Simulation summary

[HSE06] HfMoSe4 (space group C2/m): calculated VBM–CBM gap = 0.0 eV
[HSE06] Cs2F6InTl (space group Fm-3m): calculated VBM–CBM gap = 5.4 eV
[RS-DDH] RbSnScF6 (space group P1): calculated VBM–CBM gap = 7.7 eV
[DD-PBE0] RuO4 (ruthenium tetroxide) (space group C2/c), pressurized to 6 GPa: calculated VBM–CBM gap = 4.4 eV
[r2SCAN] bcc indium: calculated VBM–CBM gap = 0.0 eV; vs expt.: In (I4/mmm): band gap = 0 eV (a metal, no gap)
[r2SCAN] Cl6LiNa2Rh (space group R3): calculated VBM–CBM gap = 2.3 eV
[HSE06] Mo2Ru5W (space group Fmm2): calculated VBM–CBM gap = 0.0 eV
[optB88-vdW] Ag8W (space group I4/mmm): calculated VBM–CBM gap = 0.0 eV
[HSEsol] GaNbRu3Ti (space group Amm2): calculated VBM–CBM gap = 0.0 eV
[HSE06] Hf4Si2CN (space group P-3m1): calculated VBM–CBM gap = 0.0 eV
[HSE12] AlN3PSb3 (space group P3m1): calculated VBM–CBM gap = 0.0 eV
[HSE06] Cu2ZnSnSe3S (space group Cm): calculated VBM–CBM gap = 0.8 eV; vs expt.: Cu2ZnSn(S0.25Se0.75)4 (alloy, kesterite, I-4): optical gap = 1.1 eV (film, solar cell absorber, S/(S+Se) ratio by EDS, external quantum efficiency)
[r2SCAN+D3(BJ)+SOC] AlSn2Y (space group I4/mmm): calculated VBM–CBM gap = 0.0 eV
[PBE0+SOC] Ba2SiO4 (barium orthosilicate) (space group Fddd), at the lattice parameters of Sr2SiO4: calculated VBM–CBM gap = 6.8 eV
[r2SCAN+D3(BJ)-ATM] CaH6Mg2 (space group P4/mmm): calculated VBM–CBM gap = 2.9 eV
[GW (G0W0 from HSE06)] PtS2Se2Sn (space group C2/m): calculated VBM–CBM gap = 1.4 eV
[r2SCAN] AlLi2 (space group C2/m): calculated VBM–CBM gap = 0.0 eV
[HSE12s] S2Ta3 (space group I4/mmm), at the lattice parameters of V3S2: calculated VBM–CBM gap = 0.0 eV
[HSE06] AgBr3Sn (space group P1): calculated VBM–CBM gap = 3.1 eV
[WC] rock-salt cadmium selenide, under biaxial strain of +1% in the (001) plane: calculated VBM–CBM gap = 0.0 eV; vs expt.: unstrained CdSe (hexagonal, point group 6mm): band gap = 1.67 eV (single crystal, 298 K, direct)
[r2SCAN-L] B2 RuAl (space group Pm-3m), -4.5% uniaxial strain along [111], other dimensions held: calculated VBM–CBM gap = 0.0 eV; vs expt.: unstrained RuAl (Pm-3m): band gap = 0 eV (metallic, no gap)
[r2SCAN] As2BaCu2Sr (space group P-3m1): calculated VBM–CBM gap = 0.0 eV
[B3LYP+SOC] BaCdSb2Sr (space group Cm): calculated VBM–CBM gap = 1.2 eV
[LDA] Pb3Se2Sn2Te3 (space group R3m), -2.4% axial strain in the [1-100] direction: calculated VBM–CBM gap = 0.0 eV